Calculated properties

HSE06 predicts that Lu2Co3NiSi4 in Ibam (Ibam order with 25% unlike pairs) (remark: doubtful: it includes the strain energy of another functional's geometry) has a relative energy E_rel (reference: C222 ordering) of -15.38 meV atom⁻¹.
PET-OMat-S (machine-learned potential) predicts that VW7 in P4/mmm has a compression modulus of 282 GPa.
r2SCAN predicts that Cu3AgCd2Si2S8 in C2 has an atomic volume of 19.8 Å³/atom.
r2SCAN-L predicts that BaSrRhPb in R3m (on the lattice of BaSrRhGe) has a DOS within ~0.2 eV of E_F of 0.800 states/eV per atom and an average electron speed at the Fermi level of 2.533 10⁵ m/s.
optB88-vdW gives COS in R3m (at 1.5 GPa) a m_e* of 1.64 m_0.
OFR2 predicts that Co3Al2 in P4/mmm (+1% biaxial strain in the (001) plane) has a net spin moment of 0.44 μB per atom.
PBEsol gives Sb5Ga3As8 in Pmm2 a formation energy per atom of 0.14 eV/atom.
As measured, unstrained CuGaO2 (Pna21) has a volume of 11.90 Å³/atom (293 K, diffraction). MACE-MPA-0 (machine-learned potential) gives β-copper gallium oxide (-1.6% biaxial strain in the (010) plane) an atomic volume of 12.1 Å³/atom.
HSE12s gives V2CS in P6_3/mmc a compression modulus of 220 GPa.
LDA predicts that Ni2Ge (dinickel germanide) in P6_3/mmc (-0.8% uniaxial strain along [11-20]) has a DOS within ~0.2 eV of E_F of 0.617 states/eV per atom.
HSE06 predicts that Cs2TlBr3 in Immm has a theoretical band gap of 4.65 eV.
vdW-DF gives C6Cl4F8N2O6 in P-1 (remark: doubtful) a hole effective mass (harmonic mean over directions) of 3.175 m_0.